* ScTaO4 [I-4m2]: AM05 mean atomic volume 13.2 Å³/atom
* Zr6CN3 [R3], -3% biaxial strain in the (0001) plane: r²SCAN mean atomic volume 14.1 Å³/atom
* Ag3Al [Fm-3m]: PBE mean atomic volume 17.2 Å³/atom
* CdHgSeTe [P3m1]: PBE mean atomic volume 33.8 Å³/atom
* Li2RhGa [F-43m]: r²SCAN+rVV10 mean atomic volume 13.0 Å³/atom [measured: volume 13.72 Å³/atom (diffraction)]
* Pt4GeSi3 [Cmc2_1], -0.5% biaxial strain in the (001) plane: PBEsol mean atomic volume 15.2 Å³/atom
* Ti2Nb3N5 [C2/m], -1% uniaxial strain along [100]: PBEsol mean atomic volume 10.0 Å³/atom
* HfZrN2 [Pmmn], -2% biaxial strain in the (001) plane: r²SCAN mean atomic volume 11.4 Å³/atom